Computed values

Ga4N2PAs [P3m1] | r2SCAN-L | electronic DOS in a window of about ±0.2 eV centered on the Fermi energy 0.068 states/eV per atom
Pb2MgS2Se [I4/mmm], at 2 GPa | r²SCAN (remark: without LO-TO splitting) | top zone-centre optical mode 292 cm⁻¹
Ba4ZnAu [P4/mmm] | r²SCAN | electronic DOS in a window of about ±0.4 eV centered on the Fermi energy 1.246 states/eV per atom | highest Gamma-point phonon wavenumber of the calculated cell 100.9 cm⁻¹
PbPd2Ca [Immm] | PBEsol | ρ 9.860 g/cc | mean nearest-neighbour (NN) spacing 2.924 Å | avg. distance from Pb to its 6 NNs 2.928 Å
LaAgGa2 [R-3m] | HSE06 | frequency of the lowest Γ-point optical mode (negative values denote imaginary frequencies) 84.32 cm⁻¹
HfZr4Cu [P4/mmm] | SOGGA | electronic DOS in a window of about ±0.4 eV centered on the Fermi energy 1.085 states/eV per atom
BiSb3O8 [C2], +3% biaxial strain in the (001) plane, other dimensions held | r²SCAN | mean nearest-neighbour (NN) spacing 2.019 Å | minimum first-shell coordination distance d_min of O 1.984 Å
PdPtSe4 [C2/m] | r2SCAN+D3(BJ)-ATM | volume per atom 20.5 Å³/atom
ScLiK2I2Br4 [I4/m], +0.75% (110) biaxial strain | PBEsol | frequency of the lowest Γ-point optical mode (negative values denote imaginary frequencies) 14.06 cm⁻¹ | direction-averaged optical dielectric constant 3.862 | long-wavelength refractive index n_∞ averaged over polarisation directions 1.965
KCsGe2F6 [Pm] | PBEsol | direction-averaged optical dielectric constant 2.499 | long-wavelength refractive index n_∞ averaged over polarisation directions 1.581
Al3InP2Sb2 [Cm] | revTPSS | calculated band gap 0.85 eV
Rh4TiIn3 [P4/mmm] | LDA | electronic DOS in a window of about ±0.2 eV centered on the Fermi energy 0.483 states/eV per atom
VZrS4 [Cm], in the unit cell of ZrMoS4 | rVV10 | electronic DOS in a window of about ±0.2 eV centered on the Fermi energy 0.418 states/eV per atom | spin polarization around the Fermi energy 75.79 % | largest local spin magnetic moment μ_spin 0.914 μB
Pb2FrF5 [I4/mmm] | r2SCAN+SOC | volume per atom 19.8 Å³/atom
InRu2Cr [R-3m] | HSE06 (remark: not the ground state; doubtful) | volume per atom 15.1 Å³/atom
Ca2ZnNiRu [Cm] | LDA | total magnetic moment per atom 0.08 μ_B/atom
ZnHgTe2 [P3m1], +3% biaxial strain in the (11-20) plane | PBEsol | frequency of the lowest Γ-point optical mode (negative values denote imaginary frequencies) 20.92 cm⁻¹
Cd4MgTe5 [R3m], +0.75% strain applied along the [1-100] axis | HSEsol+SOC | calculated band gap 1.29 eV
InCu2 [Cmcm], +0.5% (001) biaxial strain | r²SCAN | volume per atom 15.0 Å³/atom
ScPt2In [P4/mmm] | HSE06 (remark: without LO-TO splitting) | top zone-centre optical mode 300 cm⁻¹
Cu2RuZr [P4/mmm] | PET-OMat-S (machine-learned potential) | elastic tensor component C44 95.74 GPa | Poisson's ratio (Voigt–Reuss–Hill average) 0.307 | polycrystalline longitudinal sound velocity 5.442 km s⁻¹ | polycrystalline shear wave velocity 2.869 km s⁻¹ | elastic Debye temperature θ_D 390.3 K
CrTa [Pm-3m] | LDA | bulk modulus K 251 GPa
GaAlFe4B4 [C2/m] | LDA (remark: doubtful: it includes the strain energy of another functional's geometry) | enthalpy of formation -0.35 eV/atom
CdPbTe2 [Pmc21] | LDA | directionally averaged hole effective mass (harmonic mean) 0.423 m_0
Zn3V [Cmcm] | r2SCAN+D3(BJ)-ATM | volume per atom 13.8 Å³/atom; vs expt.: Zn3V (Pm-3m): volume 14.24 Å³/atom (diffraction)
Ba4SeTe3 [Cmmm] | N12 (remark: doubtful: it includes the strain energy of another functional's geometry) | enthalpy of formation -1.69 eV/atom
PbIn2HgCl4 [C2/m] | LDA | enthalpy of formation -0.94 eV/atom
silver orthothiophosphate (Ag3PS4) [P-43m] | PET-OMAD-S (machine-learned potential) | bulk modulus K 64 GPa
AlNaSe2 [R-3m] | MACE-MPA-0 (machine-learned potential) | bulk modulus K 48 GPa
GaB3N3As [P3m1] | HSE12s | bulk modulus K 237 GPa
GaPtMg2O6 [R3] | r²SCAN | enthalpy of formation -1.84 eV/atom
Bi2LaLi2Na [P-3m1] | PET-OMat-S (machine-learned potential) | elastic tensor component C44 27.58 GPa | Poisson's ratio (Voigt–Reuss–Hill average) 0.189 | polycrystalline longitudinal sound velocity 3.270 km s⁻¹ | polycrystalline shear wave velocity 2.026 km s⁻¹ | elastic Debye temperature θ_D 223.6 K